Computed values

[DFT-PBEsol] zirconium hafnium oxide (ZrHfO4) (space group I-4m2, No. 119), (001) biaxial strain, ε = +1.5%: volume = 14 Å³/atom
[DFT-PBEsol] AlIn4PAs4 (space group Cm, No. 8): formation energy = -0.2 eV/atom
[HSE06@PBE] Al2In2As3Sb (space group Pm, No. 6): computed band gap = 1.0 eV
[DFT-PBEsol] beta-quartz silicon dioxide, (10-10) biaxial strain, ε = -1.2%: energy relative to the unstrained cell = 2.819 meV/atom, mean in-plane stress, positive in tension = -2.489 GPa
[PBEsol+D4] GaHO2, two-dimensional structure: ionization energy = 5.7 eV
[MACE-MPA-0 (machine-learned potential)] Ag-Cu-Au-Sn compound AgCuAuSn (space group F-43m, No. 216): volume = 18 Å³/atom
[DFT-PBEsol] In-Ag-Cu compound In2AgCu (space group P-6m2, No. 187): density = 8.926 g/cm³, mean distance to the nearest neighbour = 2.782 Å, lattice constant a = 3.146 Å, lattice constant c = 8.706 Å, mean distance from the In site to its 12 nearest neighbours = 2.991 Å
[SevenNet-l3i5 (machine-learned potential)] manganese platinum cobalt boride (MnPt2CoB2) (space group Cm, No. 8), (001) biaxial strain, ε = +3.6%: volume = 11 Å³/atom
[DFT-PBE] cristobalite-like boron orthophosphate: elastic constant C33 = 160.9 GPa, elastic constant C44 = 63.97 GPa, Poisson's ratio (Hill average) = 0.112, longitudinal speed of sound in a polycrystal = 7.240 km/s, transverse speed of sound in a polycrystal = 4.786 km/s, elastic Debye temperature = 700.7 K
[MACE-MPA-0 (machine-learned potential)] NiHgGe4 (space group P4/mmm), at 6 GPa: volume = 18 Å³/atom
[SevenNet-0 (machine-learned potential)] Al3As2Sb (space group I-4m2) (remark: without LO-TO splitting): highest zone-center phonon frequency = 326 cm-1
[DFT-PBEsol] titanium mononitride (space group P63/mmc, No. 194): volume = 9 Å³/atom; vs experimental value: TiN (Fm-3m): volume 9.49 Å³/atom (diffraction)
[DFT (LDA)] R-niobia (space group C2/m, No. 12): formation energy = -2.9 eV/atom; vs experimental value: Nb2O5 (phase not stated): formation enthalpy -1898.7 kJ/mol
[DFT-PBE] Al3NP2 (space group P3m1, No. 156), (0001) biaxial strain, ε = -3%: computed band gap = 0.0 eV
[DFT-PBE] indium aluminum phosphide (InAlP2) (space group P-4m2, No. 115), +1% equibiaxial strain in (001), other strain components zero: mean distance to the nearest neighbour = 2.459 Å, shortest distance from P to its first shell of neighbours = 2.421 Å, longest distance from P to its first shell of neighbours = 2.573 Å
[DFT-PBE] mercury cadmium telluride (HgCdTe2) (space group P-4m2, No. 115), in the HgZnTe2 lattice (remark: doubtful: the gap is so narrow that the bands may be crossed or inverted): computed smallest direct gap = 0.143 eV
[DFT-r2SCAN] SnGeO4 (space group P321): hole mass (harmonic mean over directions) = 1.558 m_e
[DFT-PBEsol] Na2Sb2TeSe3 (space group Pm): volume = 27 Å³/atom
[revPBE] Ru6GeAs (space group R-3m): density of states within about 0.2 eV of the Fermi level = 1.164 states/eV per atom
[DFT-PBEsol] YCo3B2 (space group P6/mmm): volume = 11 Å³/atom; vs experimental value: volume 11.11 Å³/atom (diffraction)
[SevenNet-0 (machine-learned potential)] tantalum titanium carbide (Ta4Ti3C7) (space group Cm, No. 8), -3% equibiaxial strain in (001), other strain components zero: energy relative to the unstrained cell = 42.31 meV/atom, mean in-plane stress, positive in tension = -22.69 GPa
[DFT-PBEsol] AlBN2, two-dimensional structure: electron affinity = 2.0 eV
[DFT-PBEsol] GeSiCS, sheet: mean in-plane Young's modulus of the sheet = 93.50 N/m
[DFT-PBE] ZnBaOSe (space group Pm, No. 6): volume = 23 Å³/atom